SrTe2 (space group #129) was studied in the learned potential PET-MAD, at its own relaxed structure and not DFT's, where its mean atomic volume of the MLFF-optimized structure equals 34.14 Å³/atom, its MLIP formation energy (MLIP-relaxed structures) equals -1.242 eV atom⁻¹ and its ΔE_MLIP vs. competing phases (all phases MLIP-relaxed) equals 143 meV/atom.
Within the learned potential PET-OMat, at its own relaxed structure and not DFT's, Ba7CoN2 (space group P4/mmm) is found to have a mean atomic volume of the MLFF-optimized structure of 41.04 Å³/atom, a MLIP formation energy (MLIP-relaxed structures) of -0.154 eV atom⁻¹ and a ΔE_MLIP vs. competing phases (all phases MLIP-relaxed) of 87 meV/atom.
Within the learned potential PET-OMat, at its own relaxed structure and not DFT's, NdSn4Sb4 (space group P-3m1) is found to have a mean atomic volume of the MLFF-optimized structure of 31.34 Å³/atom, a MLIP formation energy (MLIP-relaxed structures) of -0.242 eV atom⁻¹ and a ΔE_MLIP vs. competing phases (all phases MLIP-relaxed) of 31 meV/atom.
Within the learned potential PET-OMATPES, at its own relaxed structure and not DFT's, CuVO3 (space group P-1) is found to have a mean atomic volume of the MLFF-optimized structure of 12.25 Å³/atom, a MLIP formation energy (MLIP-relaxed structures) of -1.811 eV atom⁻¹ and a ΔE_MLIP vs. competing phases (all phases MLIP-relaxed) of 80 meV/atom.
Within the learned potential PET-OMATPES, at its own relaxed structure and not DFT's, MnSnO4H2 (space group Pc) is found to have a mean atomic volume of the MLFF-optimized structure of 10.55 Å³/atom, a MLIP formation energy (MLIP-relaxed structures) of -1.554 eV atom⁻¹ and a ΔE_MLIP vs. competing phases (all phases MLIP-relaxed) of 22 meV/atom.
Within the learned potential PET-OMATPES, at its own relaxed structure and not DFT's, U5CAs3 (space group P63/mcm) is found to have a mean atomic volume of the MLFF-optimized structure of 21.49 Å³/atom, a MLIP formation energy (MLIP-relaxed structures) of -0.760 eV atom⁻¹ and a ΔE_MLIP vs. competing phases (all phases MLIP-relaxed) of 102 meV/atom.
Na2NiAuO4 (space group #10) was studied in the learned potential PET-OMATPES, at its own relaxed structure and not DFT's, where its mean atomic volume of the MLFF-optimized structure equals 11.64 Å³/atom, its MLIP formation energy (MLIP-relaxed structures) equals -1.059 eV atom⁻¹ and its ΔE_MLIP vs. competing phases (all phases MLIP-relaxed) equals 93 meV/atom.
PdPtCuAl (space group #129) was studied in the learned potential PET-MAD, at its own relaxed structure and not DFT's, where its mean atomic volume of the MLFF-optimized structure equals 13.67 Å³/atom, its MLIP formation energy (MLIP-relaxed structures) equals -0.689 eV atom⁻¹ and its ΔE_MLIP vs. competing phases (all phases MLIP-relaxed) equals 16 meV/atom.
SrPd2Ag2 (space group #139) was studied in the learned potential PET-MAD, at its own relaxed structure and not DFT's, where its mean atomic volume of the MLFF-optimized structure equals 21.39 Å³/atom, its MLIP formation energy (MLIP-relaxed structures) equals -0.205 eV atom⁻¹ and its ΔE_MLIP vs. competing phases (all phases MLIP-relaxed) equals 204 meV/atom.
Within the learned potential PET-MAD, at its own relaxed structure and not DFT's, ScZr3As4 (space group #123) is found to have a mean atomic volume of the MLFF-optimized structure of 20.47 Å³/atom, a MLIP formation energy (MLIP-relaxed structures) of -1.367 eV atom⁻¹ and a ΔE_MLIP vs. competing phases (all phases MLIP-relaxed) of 34 meV/atom.
Within the learned potential PET-OMATPES, at its own relaxed structure and not DFT's, K3CrTe3 (space group P63/mcm) is found to have a mean atomic volume of the MLFF-optimized structure of 39.10 Å³/atom, a MLIP formation energy (MLIP-relaxed structures) of -0.961 eV atom⁻¹ and a ΔE_MLIP vs. competing phases (all phases MLIP-relaxed) of 121 meV/atom.
Within the learned potential PET-MAD, at its own relaxed structure and not DFT's, NaO (space group #119) is found to have a mean atomic volume of the MLFF-optimized structure of 12.49 Å³/atom, a MLIP formation energy (MLIP-relaxed structures) of -1.089 eV atom⁻¹ and a ΔE_MLIP vs. competing phases (all phases MLIP-relaxed) of 122 meV/atom. Experimentally, Na2O2 (hexagonal, P-62m) has a formation enthalpy of -510 kJ/mol (298 K). Experimentally, NaO (P-62m) has a volume of 12.48 Å³/atom (diffraction).